DFT results

| compound | space group | functional | volume [Å^3/atom] | measured |
|---|---|---|---|---|
| tetragonal Al₄IrRh₃ | No. 139 | r²SCAN | 13.2 | - |
| orthorhombic AgCsO | No. 63 | r2SCAN+rVV10 | 28.9 | AgCsO (I4/m): volume = 27.01 Å³/atom (diffraction) |
| orthorhombic Pt₃CaAs₂ | No. 74 | r²SCAN | 18.6 | - |
| monoclinic Ga₂BeO₄ | No. 6 | r²SCAN | 11.2 | - |
| rhombohedral Au₆Pt₁₁Sr₂ | No. 166 | r²SCAN | 18.4 | - |
| hexagonal Ga₃Mo₂Zr₃B | No. 193 | r²SCAN | 16.3 | - |
| hexagonal Ta₂LuB₆ | No. 191 | GGA-PBE | 9.7 | - |
| tetragonal Fe₂CeSi₂ | No. 139 | r²SCAN | 16.1 | - |